Computed values

According to GGA-PBEsol, wurtzite boron monophosphide (ε_biax = +2.4% in the (11-20) plane) has a conduction-band effective mass of 0.35 m_0. Experiment gives unstrained BP (zincblende, F-43m) an electron mass of 0.67 m_e (300 K). According to rev-vdW-DF2, hexagonal zinc monosulfide has a conduction-band effective mass of 0.18 m_0. In experiments on ZnS (P63mc), the electron mass is 0.28 m_e (experimental value quoted from Madelung's 1992 compilation). At the GGA-PBE level, NaCl-type sodium iodide shows a conduction-band effective mass of 0.27 m_0. At the r²SCAN level, digold sulfide (space group Pn-3m) (at 4 GPa) (remark: doubtful) shows a conduction-band effective mass of 0.19 m_0. At the r²SCAN level, cubic tripotassium bismuthide (at 1 GPa) shows a conduction-band effective mass of 0.12 m_0. According to RPBE, yttrium thiophosphate (space group I-4) (in the InPS4 lattice) has a conduction-band effective mass of 5.48 m_0. According to LDA (VWN), Cu2O (space group Pn-3m) (-1.5% biaxial strain in the (001) plane) has a conduction-band effective mass of 0.94 m_0. As measured, unstrained Cu2O (cuprite, Pn-3m) has an electron mass of 0.99 m_e (polaron mass, uncorrected). At the vdW-DF-C09 level, InBPSb (space group R3m) (ε_biax = +3% in the (0001) plane) shows a conduction-band effective mass of 0.16 m_0. According to GGA-PBE, SrGaSiH (space group P3m1) (ε_biax = +2% in the (0001) plane) has a conduction-band effective mass of 0.26 m_0. According to PW91, α-rhombohedral elemental boron (remark: doubtful) has a conduction-band effective mass of 0.81 m_0. As measured, B (β-rhombohedral, R-3m) has an electron mass of 4.5 m_e. According to r²SCAN, dilithium selenide (space group Fm-3m) (in the Li2S lattice) has a conduction-band effective mass of 0.35 m_0. According to r²SCAN, ordered In0.5Al0.5N (space group R3m) (ε_biax = +1.6% in the (0001) plane) has a conduction-band effective mass of 0.16 m_0.